Calculated properties

Task: estimate the vdW-DF-cx result for YPd2Al [P63/mmc] (+3.38% shear strain between [11-20] and [1-100]).
Answer: computed VBM–CBM gap 0.0 eV

Task: estimate the PET-MAD-S 1.6 (machine-learned potential) result for monoclinic PtBa2I [P21/m, monoclinic].
Answer: bulk modulus 27 GPa

Task: estimate the PBEsol result for trigonal Zn2HgMgS4 [P3m1, trigonal].
Answer: me* 0.15 m0

Task: estimate the PBEsol result for Zr6GaSi [Pm-3].
Answer: bulk modulus 114 GPa

Task: estimate the PET-OMAD-S+D3(BJ) (machine-learned potential) result for Ga2Al4Sb3As3 [Pmm2].
Answer: Voigt–Reuss–Hill shear modulus 31.04 GPa, Hill-averaged Young's modulus 79.72 GPa, ν_VRH 0.284, empirically estimated Vickers hardness 4.687 GPa, speed of sound (longitudinal, polycrystalline) 4.714 km/s and shear sound speed (polycrystalline) 2.588 km/s

Task: estimate the PBEsol result for tetragonal NbTa2C2Si [I4mm, tetragonal] (lattice fixed to that of Ta2VC2Si).
Answer: ρ0 × λ (∥ c) 457.0 10⁻¹⁶ Ω m²

Q: What does r²SCAN give for rhombohedral ZnCd4Te5 [R3m, rhombohedral]?
A: The me* is 0.10 m0.

Task: estimate the PBEsol result for tetragonal PtSrGe3 [I4mm, tetragonal] (under uniaxial strain of +3.6% in the [001] direction).
Answer: lowest zone-center optical phonon frequency (negative if imaginary) 88.90 cm-1

Task: estimate the PBEsol result for rhombohedral BaLi4Sb2 [R-3m, rhombohedral] (remark: doubtful).
Answer: low-frequency dielectric constant 19

Q: What does r2SCAN+rVV10 give for monoclinic BiSc3SeTe5 [Cm, monoclinic] (+2% biaxial strain parallel to (100))?
A: The computed lowest direct bandgap is 0.911 eV.

Task: estimate the r²SCAN result for BaAg2PtAu [I4mm].
Answer: formation energy from the elements -0.4 eV atom⁻¹

Q: What does r²SCAN give for hexagonal W3Nb2C2N3 [P-6m2, hexagonal]?
A: The 300 K lattice-scattering resistivity in the basal plane is 43.55 μΩ cm, the EPC constant λ is 0.356 and the electron mean free path λ (300 K) is 5.404 nm.

Task: estimate the HSE06 result for orthorhombic Y2BaO4 [Cmcm, orthorhombic].
Answer: ρ 5.725 g/cm^3, average nearest-neighbor distance 2.307 Å, cell parameter a 3.422 Å, unit-cell edge length b 11.29 Å, c 11.38 Å and mean Y-site bond distance (CN = 6) 2.311 Å

Task: estimate the PBEsol result for rhombohedral In2AlLaO6 [R-3, rhombohedral].
Answer: volume per atom 14 Å^3/atom

Q: What does r2SCAN-L give for orthorhombic Si2Ge3C [Imm2, orthorhombic]?
A: The volume per atom is 18 Å^3/atom.

Task: estimate the LDA result for In4GaPAs4 [Imm2].
Answer: formation energy from the elements -0.2 eV atom⁻¹

Task: estimate the PET-OMat-S+D3(BJ) (machine-learned potential) result for H3SBr [R3m] (-1.5% uniaxial strain along [1-100]).
Answer: volume per atom 15 Å^3/atom

Q: What does HSE06 give for WGa2 [Cmcm]?
A: The DOS within ~0.2 eV of EF is 0.158 states/eV per atom, the Voigt–Reuss–Hill shear modulus is 117.1 GPa, the Hill-averaged Young's modulus is 288.8 GPa, the ν_VRH is 0.233, the speed of sound (longitudinal, polycrystalline) is 5.325 km/s and the shear sound speed (polycrystalline) is 3.142 km/s.

Task: estimate the r2SCAN+SOC result for orthorhombic Ta2O5 [Pmmn, orthorhombic] (-1% biaxial strain parallel to (001)).
Answer: strain energy per atom 4.432 meV per atom and average in-plane stress (tensile positive) -5.108 GPa

Task: estimate the r²SCAN result for hexagonal ZnTe [P63mc, hexagonal] (+1.2% biaxial strain parallel to (10-10)) (remark: without LO-TO splitting).
Answer: highest optical phonon frequency at Γ 175 cm-1
In the lab, unstrained ZnTe (zinc blende, F-43m) shows a highest zone-centre phonon of 177 cm⁻¹ (single crystal, 300 K, off-resonance Raman).

Q: What does HSE06 give for orthorhombic GeSi5C2 [Amm2, orthorhombic] (at a pressure of 1.5 GPa)?
A: The computed VBM–CBM gap is 0.0 eV.

Q: What does LDA give for rhombohedral Sc2SbTe [R3m, rhombohedral] (remark: without LO-TO splitting)?
A: The highest optical phonon frequency at Γ is 237 cm-1.

Q: What does MACE-MPA-0 (machine-learned potential) give for tetragonal CuLi4 [I4/mmm, tetragonal]?
A: The bulk modulus is 19 GPa.

Task: estimate the r²SCAN result for Y4RuNi3 [P4/mmm].
Answer: ρ 6.832 g/cm^3, average nearest-neighbor distance 2.911 Å, cell parameter a 3.378 Å, c 13.48 Å and mean Ni-site bond distance (CN = 8) 2.925 Å